First-principles data

- YAgO2 (P63/mmc): r²SCAN volume 16.5 Å³/atom
- Ag2HfSO6 (R3): SevenNet-l3i5 (machine-learned potential) (remark: without LO-TO splitting) ω_max(Γ) 720 cm⁻¹
- C2I4O2Pt2 (C2/c), at 4 GPa: optB88-vdW volume 23.9 Å³/atom
- rutile TaO2 (P42/mnm), +1.5% uniaxial strain along [100]: r²SCAN volume 11.8 Å³/atom; vs lab value: unstrained TaO2 (I41/a): volume = 11.31 Å³/atom (diffraction)
- HfZrSbAs (P-3m1): mBEEF computed bandgap energy 0.00 eV
- Fe3Ge (Pm-3m): r²SCAN net magnetization 1.96 μ_B/atom; vs lab value: saturation moment per atom = 1.65 μB (cubic)
- Sr2Pd3ZnGe4 (P-4m2): PBEsol formation enthalpy -0.65 eV/atom
- NbRuIr2 (P4/mmm): PBEsol (remark: doubtful: differences from other cells or methods may come from unequal k-meshes, smearings or other settings) elastic stiffness constant C44 253.7 GPa